DFT results

PBEsol run on VMoN2 (P312) finished: volume = 9.1 Å³/atom
r2SCAN run on Cd2Mg2S3Se (Pmm2) finished: volume = 24.8 Å³/atom
PET-OMat-S (machine-learned potential) run on hexagonal Mn3Ge (P6_3/mmc) finished: volume = 11.8 Å³/atom
rVV10 run on CuAgAl2C2O2Cl8 (P1), +0.75% uniaxial strain along [010] finished: volume = 23.6 Å³/atom
r2SCAN run on orthorhombic ScGaAl2N4 (Cmmm), pressure: 4 GPa finished: volume = 9.3 Å³/atom
MACE-MPA-0 (machine-learned potential) run on monoclinic SnGeSi6 (Cm) finished: volume = 22.5 Å³/atom
rVV10 run on WSnS2Se2 (P-6m2) finished: volume = 22.2 Å³/atom
MS-B86bl run on hexagonal AgF (P6_3/mmc), (0001) plane strained biaxially by +2.4% finished: volume = 15.3 Å³/atom [experiment: unstrained AgF (Fm-3m): volume 14.89 Å³/atom (diffraction)]
r2SCAN+rVV10 run on HfPt2S6 (C2/m) finished: volume = 20.6 Å³/atom
r2SCAN run on trigonal Nb2WVC4 (P3m1) finished: volume = 10.7 Å³/atom
PBEsol run on tetragonal CoNiGa2 (P4/mmm) finished: volume = 11.7 Å³/atom
r2SCAN run on tetragonal Au2InO4 (I4_1/a) finished: volume = 12.4 Å³/atom
HSE06 run on tetragonal AgZnSbO4 (I-4) finished: volume = 17.1 Å³/atom
PET-OMAD-S (machine-learned potential) run on Nb2MoAlC2 (P63mc) finished: volume = 12.8 Å³/atom
GFN1-xTB (tight binding) run on rhombohedral Ga5AlP2As4 (R3) finished: volume = 23.1 Å³/atom
PBEsol run on cubic Hf3TiRh4P4 (P-43m) finished: volume = 16.7 Å³/atom